InGa3As4 (Cm), (010) surface, 4.1 Å film by DFT (PBE) -> electron affinity 3.6 eV
LiCu2F5 (Cmcm), (001) surface, 4.9 Å film by revPBE (remark: doubtful: it includes the strain energy of another functional's geometry) -> specific surface energy 0.6 J/m2
Ga$_5$PAs$_4$(11$\bar{2}$0) (R3m, #160), slab thickness = 8.1 Å by DFT (PBE) -> VBM depth below vacuum 5.0 eV
strontium lanthanum gallate (I4mm, #107), neutral O monovacancy (VO) (next to 2 Ga), supercell of 35 atoms by DFT (PBEsol) -> average displacement of first-nearest-neighbor atoms away from the defect site -0.220 angstrom, largest displacement of a host atom 0.221 angstrom
Sn$_2$CGe(11$\bar{2}$0) (P3m1, #156), slab thickness = 5.9 Å by DFT (PBE) -> specific surface energy 0.3 J/m2
S-phase MgCuAl$_2$, Fe incorporated on the Cu sublattice (FeCu), sublattice concentration 1/8 by DFT (PBEsol) -> energy of substitution 0.3 eV
CuGaSSe(11$\bar{2}$0) (P3m1, #156), slab thickness = 7.7 Å by DFT (PBE) -> theoretical E$_g$ (direct) 0.730 eV [experimental value: bulk CuGaSSe (I-42d): band gap 2.08 eV (experimental value quoted from Samanta)]
zinc-blende GaAs (F-43m) by GFN1-xTB (tight binding) -> G$_H$ 28.00 GPa, VRH-averaged elastic modulus E 72.10 GPa, stiffness matrix element C11 83.54 GPa, stiffness matrix element C12 43.05 GPa, stiffness matrix element C44 34.80 GPa, ν$_{VRH}$ 0.287 [experimental value: shear modulus 46.6 GPa, Young's modulus 116 GPa, C11 118.8 GPa (zinc blende), C12 53.2 GPa (zincblende, single crystal, pure), C44 59.44 GPa (zincblende, single crystal, 298 K, adiabatic), Poisson's ratio 0.25]
Pb3SSeTe (P3m1), (11-20) surface, 4.3 Å film by DFT (PBE) -> theoretical bandgap energy 1.5 eV
Ge$_2$SSe (Pmc2$_1$, #26), free-standing 2D crystal, number of layers: 1 by HSE06@PBE -> VBM depth below vacuum 4.9 eV [experimental value: Ge2SSe (alloy, Pnma): ionisation energy 5.6 eV (XPS)]
boron nitride (P$\bar{6}$m2, #187), C incorporated on the N sublattice (CN) (site 2 of 2), sublattice concentration 1/18 by DFT (PBEsol) -> total magnetic moment per cell 1 μ_B, maximum site-projected spin moment 0.176 μ_B
Hf2SSe3 (P3m1), neutral S interstitial, under -2% of biaxial strain in the (0001) plane, 24-atom cell by PBE+D3(BJ) -> theoretical energy of the lowest unoccupied state relative to the highest occupied state 0.136 eV
AuCu2I3 (P3m1), neutral Cu vacancy (site 2 of 4), 36-atom cell by HSE03 -> theoretical widest band gap in the vicinity of the Fermi level 1.653 eV, theoretical energy of the lowest unoccupied state relative to the highest occupied state 0.000 eV
Si$_2$SnGeO$_8$ (Cmm2, #35), neutral O monovacancy (VO) (next to 1 Ge, 1 Si and 1 Sn), 24-atom cell, μ$_i$ = μ$_i$(pure element) by r2SCAN meta-GGA -> defect formation energy 4.9 eV
bcc iron(1 1 0), slab thickness = 11.8 Å by DFT (PBEsol) -> specific surface energy 2.9 J/m2 [experimental value: Fe (Im-3m): mean surface energy 2 J/m² (rounded value)]
Si$_4$C$_3$Sn (Pm, #6) by DFT (PBEsol) -> volume 13 A^3/atom
MoIr(11$\bar{2}$0) (P$\bar{6}$m2, #187), slab thickness = 8.2 Å by DFT (PBEsol) (remark: doubtful) -> DOS within ~0.2 eV of E$_F$ 0.998 states/eV per atom
WMoSe$_3$Te (Pmn2$_1$, #31), free-standing 2D crystal, number of layers: 1 by PBE+D3(BJ) -> electron effective mass 0.54 mₑ
Y$_2$Sc$_2$InN$_5$ (C2/m, #12), neutral antisite Sc on the Y sublattice (ScY), supercell of 30 atoms by r2SCAN meta-GGA -> theoretical widest band gap in the vicinity of the Fermi level 1.149 eV, theoretical energy of the lowest unoccupied state relative to the highest occupied state 1.149 eV
SnGe2O6 (C2) by rigid-ion Morse (force field) -> Debye temperature from elastic constants 236.0 K
RuCo(0 0 1) (P2/m, #10), slab thickness = 6.4 Å by DFT (PBE) (remark: doubtful) -> net magnetization 0.7 μB per atom
PdNi$_3$(1 1 0) (Pmmm, #47), slab thickness = 6.2 Å by MACE-MPA-0 (machine-learned potential) -> specific surface energy 1.7 J/m2
SrFe2As2 (I4/mmm) by DFT (PBEsol) -> DOS within ~0.4 eV of E$_F$ 0.756 states/eV per atom
Sr$_2$MnO$_4$(0 0 1) (I4/mmm, #139), slab thickness = 6.3 Å by MACE-MPA-0 (machine-learned potential) (remark: not the ground state) -> specific surface energy 0.5 J/m2
RuMnO$_4$(0 1 0) (Cmmm, #65), slab thickness = 9.6 Å by DFT (PBE) (remark: doubtful) -> maximum site-projected spin moment 2.998 μ_B
HfTaNbC3 (Imm2) by PET-MAD-S 1.6 (machine-learned potential) -> formation enthalpy -0.9 eV per atom
TiW (Cmmm), (100) surface, 4.7 Å film by r²SCAN+SOC -> work function 3.6 eV
GeSiO4 (P21), (001) surface, 14.1 Å film by PW91 -> VBM depth below vacuum 8.0 eV
Be$_2$GaTi$_3$ (P$\bar{3}$m1, #164) by DFT (PBE) (remark: doubtful: it includes the strain energy of another functional's geometry) -> mixing energy relative to BeTi and GaTi in the Pm$\bar{3}$m structure 8.417 meV atom⁻¹
SnSi3C4 (P-43m), neutral Si-on-C antisite, 32-atom cell by DFT (PBEsol) -> average displacement of first-nearest-neighbor atoms away from the defect site 0.255 angstrom, largest displacement of a host atom 0.269 angstrom
Cd$_3$HgTe$_4$ (Pm, #6), neutral antisite Cd on the Hg sublattice (CdHg), 32-atom cell, μ$_i$ = μ$_i$(pure element) by revPBE (remark: doubtful: it includes the strain energy of another functional's geometry) -> defect formation energy -0.3 eV
PtAl(1 1 0) (P4/mmm, #123), slab thickness = 6.8 Å by DFT (PBEsol) -> DOS within ~0.2 eV of E$_F$ 0.417 states/eV per atom